Formula, Symmetry, Case, Method, Result, experimental value
tetragonal Ta-V compound TaV2, "I4/mmm, #139", cell parameters taken from ZrV2, r2SCAN meta-GGA, "near-Fermi-level density of states (DOS, window half-width ≈ 0.2 eV) 1.644 states/eV per atom; mean carrier speed at the Fermi energy 3.148 10⁵ m/s; orientationally averaged unscreened plasma frequency 5.483 eV; basal-plane Drude plasma energy ħω_p 6.018 eV; intraband plasma frequency ωp (E ∥ c) 4.212 eV; ρ0λ averaged over transport directions 5.793 10⁻¹⁶ Ω m²", -
tetragonal Nb-Pd-Al compound NbPd2Al, "P4/mmm, #123", -, DFT (PBEsol), softest optical mode frequency at q = 0 (negative if unstable) 116.6 cm-1, -
L10 TiIr, -, -, DFT-LDA, atomic volume 14.3 Å^3/atom, volume = 15.21 Å³/atom (diffraction)
orthorhombic ordered CdSe0.6Te0.4, "Imm2, #44", -, HSE06 hybrid DFT, atomic volume 31.4 Å^3/atom, -